{"formula": "PtNi4", "sg": "I4/m, #87", "case": "(001) biaxial strain, ε = +1.6%", "xc": "DFT-PBEsol", "strain normal to the (001) plane [%]": -2.060}
{"formula": "V6Cr2Mo3In", "sg": "Immm", "case": "at 6 GPa", "xc": "hybrid DFT (HSE06)", "density of states within about 0.4 eV of the Fermi level [states/eV per atom]": 0.538}
{"formula": "VRh3", "sg": "Pm-3m", "case": "+2.4% biaxial strain in the (111) plane", "xc": "TM", "calculated band gap [eV]": 0.00}
{"formula": "LaInSeTe", "sg": "R3m, #160", "xc": "DFT (r2SCAN)", "electron effective mass [m_e]": 0.89}
{"formula": "baddeleyite-type titanium dioxide", "xc": "evGW@r2SCAN", "calculated band gap [eV]": 4.39, "experimental value": "TiO2 (tetragonal): band gap 3.1 eV"}
{"formula": "Pb2ZrO2Se2", "sg": "I4/mmm, #139", "case": "under uniaxial strain of +2% in the [110] direction", "xc": "DFT (r2SCAN)", "hole mass (harmonic mean over directions) [m_e]": 0.288, "energy relative to the unstrained cell [meV/atom]": 5.174, "uniaxial stress, positive in tension [GPa]": 3.981}
{"formula": "LuFeC2", "sg": "P4/nmm, #129", "xc": "PET-OMat-S (machine-learned potential)", "lowest optical phonon at the zone centre (negative if imaginary) [cm⁻¹]": 98.99}
{"formula": "NbCoNiAl", "sg": "P-43m, #215", "xc": "MS-B86bl", "remark": "doubtful", "magnetic moment [μB/atom]": 0.36}
{"formula": "HgSnSeTe", "sg": "P63mc, #186", "xc": "hybrid DFT (HSE06)", "calculated smallest direct gap [eV]": 0.779, "hole mass (harmonic mean over directions) [m_e]": 0.307}
{"formula": "PbCd2SnTe4", "sg": "Pmmm", "xc": "DFT (r2SCAN)", "formation energy [eV/atom]": -0.38}
{"formula": "Ru2SiGe", "sg": "P21", "xc": "PET-OMat-S (machine-learned potential)", "volume [Å³/atom]": 14.0}
{"formula": "Mn2Ga2S5", "sg": "P-3m1, #164", "case": "ferromagnetic order", "xc": "r2SCAN+rVV10", "magnetic moment [μB/atom]": 1.11}
{"formula": "BaSr2Mg3O6", "sg": "C2", "case": "+1.5% shear strain between [100] and [010]", "xc": "DFT-PBEsol", "electron effective mass [m_e]": 0.39}
{"formula": "Mg2ZnO3", "sg": "I4/mmm", "case": "+1% biaxial strain in the (100) plane", "xc": "HSE06@PBE", "calculated band gap [eV]": 4.18}
{"formula": "BaPbUCoO6", "sg": "P4/nmm, #129", "xc": "hybrid DFT (HSE06)", "remark": "doubtful", "calculated band gap [eV]": 0.69}
{"formula": "LuZnGe", "sg": "P63/mmc, #194", "case": "lattice fixed to that of LaZnGe", "xc": "OFR2", "density of states within about 0.2 eV of the Fermi level [states/eV per atom]": 0.417}
{"formula": "Ag5PO4F2", "sg": "Amm2, #38", "case": "under uniaxial strain of +1.5% in the [100] direction", "xc": "SOGGA", "volume [Å³/atom]": 13.3}
{"formula": "Co3IrNi2", "sg": "P2/m, #10", "xc": "DFT (r2SCAN)", "bulk modulus [GPa]": 214}
{"formula": "Zr4RuNi", "sg": "P4/mmm", "xc": "PET-OMat-S (machine-learned potential)", "volume [Å³/atom]": 18.9}
{"formula": "GaPd6Te", "sg": "P4/mmm, #123", "xc": "PET-OMat-S (machine-learned potential)", "volume [Å³/atom]": 16.0}
{"formula": "cubic perovskite TlNiF3", "sg": "Pm-3m", "case": "-1% biaxial strain in the (110) plane", "xc": "hybrid DFT (HSE06)", "magnetic moment [μB/atom]": 0.00, "experimental value": "unstrained TlNiF3 (6H, P63/mmc): saturation moment per atom 0.084 μB (77 K)"}
{"formula": "VIr3", "sg": "I4/mmm, #139", "xc": "DFT-PBEsol", "calculated band gap [eV]": 0.00}
{"formula": "cadmium aluminate (CdAl2O4)", "sg": "P-42m, #111", "xc": "DFT-PBEsol", "lattice constant a [Å]": 4.238, "lattice constant c [Å]": 5.119, "density [g/cm³]": 4.160, "mean distance to the nearest neighbour [Å]": 1.840}
{"formula": "Pt2Ni3Pb4", "sg": "P3m1, #156", "xc": "DFT (r2SCAN)", "lattice constant a [Å]": 4.324, "lattice constant c [Å]": 10.56, "density [g/cm³]": 13.55, "mean distance to the nearest neighbour [Å]": 2.637, "shortest distance from Pb to its first shell of neighbours [Å]": 2.503, "longest distance from Pb to its first shell of neighbours [Å]": 2.919}
{"formula": "cesium hexafluoroiodate(V) (CsIF6)", "sg": "R-3m, #166", "xc": "hybrid DFT (HSE06)", "calculated smallest direct gap [eV]": 5.266, "median energy of the optical transitions [eV]": 9.643}
{"formula": "V2MoS6", "sg": "P-1", "xc": "rVV10", "volume [Å³/atom]": 18.3}
{"formula": "IrRu7", "sg": "Fm-3m, #225", "xc": "optB88-vdW", "density of states within about 0.2 eV of the Fermi level [states/eV per atom]": 1.035}
{"formula": "Mn4N", "sg": "Pm-3m", "xc": "DFT (r2SCAN)", "remark": "doubtful", "volume [Å³/atom]": 12.7, "experimental value": "volume 11.57 Å³/atom (diffraction)"}
{"formula": "Mg3PtAg2", "sg": "P4/mmm, #123", "xc": "DFT-PBEsol", "volume [Å³/atom]": 16.9}
{"formula": "YZr7", "sg": "Immm", "xc": "MACE-MPA-0 (machine-learned potential)", "bulk modulus [GPa]": 78}
{"formula": "HgMg2Zn2SeTe4", "sg": "Cm, #8", "xc": "PBE0-1/3", "calculated smallest direct gap [eV]": 2.238}
{"formula": "Ta2MnAu9", "sg": "P4/mmm", "xc": "DFT (r2SCAN)", "density of states within about 0.4 eV of the Fermi level [states/eV per atom]": 0.802, "spin polarisation near the Fermi level [%]": -5.23, "largest spin moment on one atom [μB]": 4.577}